RuHfSr2O6 [P4/mmm, no. 123] | DFT-PBEsol (remark: not the ground state) | D(E) averaged from about 0.2 eV below to about 0.2 eV above EF: 0.389 states/eV per atom | spin polarization near the Fermi level: 12.62 %
ordered W0.75Mo0.25Se2 [P-6m2, no. 187], +0.75% strain applied along the [1-100] axis | rev-vdW-DF2 | average transverse strain: -0.151 %
ordered In0.5Ga0.5BN2 [Amm2, no. 38] | PBE0@PBE | computed smallest direct gap: 3.803 eV
CdHgBr4 [P-4m2], +0.75% biaxial strain in the (001) plane | PBE+D3(BJ) (remark: without LO-TO splitting) | highest phonon wavenumber at q = 0 (without LO–TO splitting): 186 cm^-1
CdI2, sheet | DFT-PBEsol | electron affinity: 3.83 eV
Sn3GeSi8 [Cm], -2% uniaxial strain along [010] | DFT-PBEsol | computed band-gap energy: 0.00 eV
HfZrO4 [P21/c] | DFT (LDA) (remark: doubtful: it includes the strain energy of another functional's geometry) | energy difference ΔE with respect to the I41/a phase: 55.64 meV per atom
CdHgCl2Br2 [P21/m], +1.6% uniaxial strain along [010] | PBE+D3(BJ) | E_strain: 0.385 meV per atom | σ (uniaxial, tension positive): 0.281 GPa
Sc3InO6 [Pm, no. 6] | DFT-PBE | formation energy from the elements: -2.91 eV per atom
TlGe3VO9 [P-6c2, no. 188] | PBE+U | net magnetization: 0.00 μ_B/atom
Co4WNb [F-43m, no. 216] | MACE-MPA-0 (machine-learned potential) | Hill-averaged shear modulus GH: 85.69 GPa | VRH-averaged elastic modulus E: 229.6 GPa | elastic modulus C11: 345.2 GPa | elastic modulus C12: 185.6 GPa | elastic modulus C44: 89.87 GPa
SnCs4TeS3 [Cc, no. 9] | DFT-PBEsol (remark: doubtful) | directional harmonic mean hole mass ⟨1/mh*⟩⁻¹: 1.986 mₑ
AlCdS2Cl [P2/m, no. 10], at a pressure of 1.5 GPa | r2SCAN+D3(BJ) | directional harmonic mean hole mass ⟨1/mh*⟩⁻¹: 0.855 mₑ
SiC [Pmma] | DFT (LDA) | wavenumber of the lowest-lying optical phonon at the Brillouin zone centre (negative if imaginary): 250.0 cm^-1
SrO [P4/nmm] | r2SCAN+rVV10 | volume per atom: 16.3 Å³/atom [observed: SrO (Fm-3m): volume 17.19 Å³/atom (298 K, diffraction)]
Nb2TaC3 [C2/m, no. 12], chemically ordered, C2/m | PBEsol+SOC | D(E) averaged from about 0.4 eV below to about 0.4 eV above EF: 0.357 states/eV per atom
ordered In0.2Ga0.8As0.4Sb0.6 [R3m, no. 160], +2% isotropic strain within the (0001) plane | DFT-PBEsol | ε⊥ (normal to the (0001) plane): -0.996 %
MgSn5O6 [P4mm, no. 99] | r2SCAN+D3(BJ) | a: 3.820 angstrom | unit cell dimension c: 14.24 angstrom | theoretical density: 5.706 g/cm3 | mean nearest-neighbor separation: 2.154 angstrom | smallest first-neighbour distance of tin: 2.199 angstrom | longest Sn–neighbour distance in the first coordination sphere: 2.248 angstrom
CrCs4O4 [C2/c, no. 15] | PBE+U | volume per atom: 25.6 Å³/atom
ZnSn2CaO4 [I4mm, no. 107] | PBE+D3(BJ) | a: 5.558 angstrom | unit cell dimension c: 9.122 angstrom | theoretical density: 4.795 g/cm3 | mean nearest-neighbor separation: 2.091 angstrom | smallest first-neighbour distance of zinc: 2.003 angstrom | longest Zn–neighbour distance in the first coordination sphere: 2.003 angstrom
body-centered cubic Nb | DFT (LDA) | volume per atom: 17.0 Å³/atom [observed: volume 18.07 Å³/atom (diffraction)]
NbTiSr2O6 [P4/mmm, no. 123], +1.2% strain applied along the [001] axis | DFT-PBEsol | average transverse strain: -0.235 %
HfZrCaPbO6 [F-43m, no. 216] | SevenNet-0 (machine-learned potential) (remark: without LO-TO splitting) | highest phonon wavenumber at q = 0 (without LO–TO splitting): 839 cm^-1
ordered Sn0.2Ge0.8Se0.2Te0.8 [R3m, no. 160], +1.2% isotropic strain within the (0001) plane | rVV10 (remark: doubtful) | CBM effective mass: 0.26 mₑ
NbAlO4 [P-4m2, no. 115] | WC (remark: doubtful: it includes the strain energy of another functional's geometry) | formation energy from the elements: -2.78 eV per atom
hexagonal-diamond Ge | CHGNet 0.3.0 (machine-learned potential) | incompressibility: 52 GPa [observed: Ge (phase not stated): bulk modulus 76.2 GPa (single crystal, 173 K, from single-crystal stiffnesses)]
CaSrAsCl [Pmmm, no. 47] | rev-vdW-DF2 | formation energy from the elements: -1.72 eV per atom
Ge3Si [P63mc] | GFN1-xTB (tight binding) | volume per atom: 23.7 Å³/atom
Cd6S5Se [P3m1, no. 156] | DFT-PBE | directional harmonic mean hole mass ⟨1/mh*⟩⁻¹: 0.356 mₑ
RbOH [P21/m], -0.8% biaxial strain in the (001) plane | B3LYP | computed band-gap energy: 4.89 eV
HfTi3Si4 [Pmmm] | DFT-PBEsol | volume per atom: 14.9 Å³/atom
ordered Cd0.5Zn0.5Se0.5Te0.25S0.25 [P31m, no. 157] | DFT-PBEsol | CBM effective mass: 0.09 mₑ